{"formula": "ordered Mg0.5Zn0.5S", "sg": "P-4m2, tetragonal", "xc": "DFT (PBEsol)", "average volume per atom [Å³ per atom]": 21}
{"formula": "L12 Pd3Au", "sg": "Pm-3m", "xc": "PET-OMAD-S (machine-learned potential)", "average volume per atom [Å³ per atom]": 15}
{"formula": "CoTiO3 (cobalt(II) titanate)", "sg": "R-3, rhombohedral", "measured": "volume 10.31 Å³/atom (diffraction)", "xc": "rigid-ion Morse (force field)", "average volume per atom [Å³ per atom]": 11}
{"formula": "ordered Ga0.25Sc0.75N", "sg": "Pm, monoclinic", "xc": "PET-OMat-S (machine-learned potential)", "average volume per atom [Å³ per atom]": 13}
{"formula": "NbMoCo4", "sg": "F-43m, cubic", "xc": "DFT (PBE)", "average volume per atom [Å³ per atom]": 12}
{"formula": "pyrite-type germania", "measured": "GeO2 (P42/mnm): volume 9.22 Å³/atom (diffraction)", "xc": "MACE-MPA-0 (machine-learned potential)", "average volume per atom [Å³ per atom]": 9}
{"formula": "CoAl3", "sg": "Pm-3m, cubic", "xc": "MEAM (force field)", "average volume per atom [Å³ per atom]": 14}
{"formula": "ScSiGeNbO8", "sg": "I-4m2, tetragonal", "xc": "DFT (PBEsol)", "average volume per atom [Å³ per atom]": 11}
{"formula": "CuAu-I-type GaSb0.5As0.5", "xc": "DFT (PBEsol)", "average volume per atom [Å³ per atom]": 26}
{"formula": "ZrO2", "sg": "Pca21", "measured": "volume 11.28 Å³/atom (diffraction)", "xc": "DFT-LDA", "average volume per atom [Å³ per atom]": 11}
{"formula": "CaZrO3 (calcium zirconate)", "sg": "Imma, orthorhombic", "measured": "CaZrO3 (Pm-3m): volume 12.99 Å³/atom (diffraction)", "xc": "r2SCAN meta-GGA", "average volume per atom [Å³ per atom]": 13}
{"formula": "ordered Hf0.25Zr0.75N", "sg": "Pm-3m, cubic", "xc": "r2SCAN meta-GGA", "average volume per atom [Å³ per atom]": 12}
{"formula": "SnGeSi", "sg": "Cm", "xc": "PET-MAD-S 1.6 (machine-learned potential)", "average volume per atom [Å³ per atom]": 26}
{"formula": "HfTiSe4", "sg": "I41/amd", "xc": "DFT (PBEsol)", "average volume per atom [Å³ per atom]": 25}
{"formula": "ordered In0.75Ga0.25Se", "sg": "Pm, monoclinic", "xc": "PET-OMat-S+D3(BJ) (machine-learned potential)", "average volume per atom [Å³ per atom]": 28}
{"formula": "CoNiSi2", "sg": "P2_1, monoclinic", "xc": "MACE-MPA-0 (machine-learned potential)", "average volume per atom [Å³ per atom]": 11}
{"formula": "In3Ga3Sb2As4", "sg": "Cm", "xc": "r2SCAN meta-GGA", "average volume per atom [Å³ per atom]": 28}
{"formula": "Be2Zn3O5", "sg": "Imm2, orthorhombic", "xc": "DFT (PBEsol)", "average volume per atom [Å³ per atom]": 10}
{"formula": "TiBiRu2O6", "sg": "R3, rhombohedral", "xc": "DFT (PBE)", "average volume per atom [Å³ per atom]": 12}
{"formula": "Ag2S (silver sulphide)", "sg": "Pn-3m, cubic", "measured": "Ag2S (P21/c): volume 18.95 Å³/atom (diffraction)", "xc": "DFT (PBE)", "average volume per atom [Å³ per atom]": 27}
{"formula": "Ir4Al3Ga", "sg": "Im-3m", "xc": "r²SCAN+rVV10", "average volume per atom [Å³ per atom]": 13}
{"formula": "LiAlF4", "sg": "P-43m", "xc": "vdW-DF-cx", "average volume per atom [Å³ per atom]": 12}
{"formula": "Ca2SnPBr3", "sg": "P4/mmm, tetragonal", "xc": "MACE-MPA-0 (machine-learned potential)", "average volume per atom [Å³ per atom]": 30}
{"formula": "Sr2HfSnO6", "sg": "I4/m, tetragonal", "xc": "DFT-LDA", "average volume per atom [Å³ per atom]": 13}